compound & space group & system & theory & remark & maximum zone-center phonon frequency (no LO-TO splitting) [cm-1] & experiment \\
\hline
SrRh₂ & Fd3̄m, #227 & - & RPBE & without LO-TO splitting & 205 & - \\
Al₂PSb & R3m, #160 & at 8 GPa & PBE & without LO-TO splitting & 459 & - \\
BaAl₂HfO₆ & R32, #155 & - & MACE-MPA-0 (machine-learned potential) & without LO-TO splitting & 739 & - \\
InAlN2 & R-3m & +0.5% biaxial strain in the (0001) plane & PBEsol & without LO-TO splitting & 601 & - \\
tetragonal BaTiO3 & P4mm & - & rigid-ion Morse (force field) & doubtful; without LO-TO splitting & 644 & highest zone-centre phonon = 519 cm⁻¹ (polycrystal, Raman) \\
GaAlN₂ & Pmc2₁, #26 & - & PBEsol & without LO-TO splitting & 711 & - \\
InAlPSb & R3m, #160 & - & SevenNet-0 (machine-learned potential) & without LO-TO splitting & 401 & - \\
Ga₆O & R3̄m, #166 & - & MACE-MPA-0 (machine-learned potential) & without LO-TO splitting & 506 & - \\
MoBC & P-6m2 & - & PET-OMat-S (machine-learned potential) & without LO-TO splitting & 1006 & - \\
MgPb2TeO6 & Fm-3m & +1% biaxial strain in the (001) plane & CHGNet 0.3.0 (machine-learned potential) & without LO-TO splitting & 700 & unstrained MgPb2TeO6 (Fm-3m): highest zone-centre phonon = 761 cm⁻¹ (powder, Raman) \\
KNaAl₂Te₄ & I422, #97 & - & rev-vdW-DF2 & without LO-TO splitting & 331 & - \\
antifluorite Li₂O & - & -2% biaxial strain in the (111) plane & rigid-ion Morse (force field) & without LO-TO splitting & 619 & unstrained Li2O (antifluorite, Fm-3m): highest zone-centre phonon = 520 cm⁻¹ (powder, Raman spectroscopy) \\
wurtzite CdSe & - & +1% uniaxial strain along [0001] & PBE & without LO-TO splitting & 171 & - \\
LiMgAlF₆ & P312, #149 & - & PET-MAD-S 1.6 (machine-learned potential) & without LO-TO splitting & 578 & - \\
Rb5CuSe3 & P-62m & +3% biaxial strain in the (11-20) plane & PBE & without LO-TO splitting & 171 & - \\
SiGe & P21/m & -2.4% biaxial strain in the (001) plane & GFN1-xTB (tight binding) & without LO-TO splitting & 464 & Si0.5Ge0.5 (diamond-type random alloy, Fd-3m): highest zone-centre phonon = 490 cm⁻¹ (film, 300 K, Raman scattering) \\
Mo₂Pt₂Cu & I4mm, #107 & - & SevenNet-0 (machine-learned potential) & without LO-TO splitting & 233 & - \\
SnGeTe4 & Cmmm & - & MACE-MPA-0 (machine-learned potential) & doubtful: it relaxed to a cell whose proportions differ from the given one's by over 8%; without LO-TO splitting & 121 & - \\
Y₃TlP₄ & Pm3̄m, #221 & - & LDA & without LO-TO splitting & 291 & - \\
Ta₂ZrMoC₂ & P3m1, #156 & - & PET-OMAD-S (machine-learned potential) & without LO-TO splitting & 667 & - \\
CSi₂O₆ & C2, #5 & - & PBE & without LO-TO splitting & 1146 & - \\
LiInO₂ & P6̄m2, #187 & - & PBE & without LO-TO splitting & 602 & - \\
Mo & P6/mmm, #191 & - & PBE & without LO-TO splitting & 194 & - \\
Zr₂V₂WRe & C2/m, #12 & - & PET-OMAD-S (machine-learned potential) & without LO-TO splitting & 326 & - \\
W₂Mg₃ & Fmmm, #69 & - & PET-OMAD-S (machine-learned potential) & without LO-TO splitting & 281 & - \\
VZn₃ & Pm3̄m, #221 & - & PBE & without LO-TO splitting & 260 & - \\
cuprite-type Ag₂O & - & - & PET-MAD-S 1.6 (machine-learned potential) & without LO-TO splitting & 542 & highest zone-centre phonon = 540 cm⁻¹ (powder, 300 K, far-infrared absorption) \\
Ba₂InVO₆ & P4/mmm, #123 & - & PET-OMAD-S (machine-learned potential) & without LO-TO splitting & 735 & - \\
BaCaTiO₄ & I4mm, #107 & - & MACE-MPA-0 (machine-learned potential) & without LO-TO splitting & 593 & - \\
Ga₃AlAs₄ & Amm2, #38 & +4.5% shear strain between [100] and [010] & PBEsol & without LO-TO splitting & 361 & - \\
AuAsP2O7 & C2 & - & MACE-MPA-0 (machine-learned potential) & without LO-TO splitting & 1133 & - \\
Ti₂Ru₄PtAl₃ & R3m, #160 & - & PET-OMat-S (machine-learned potential) & without LO-TO splitting & 320 & - \\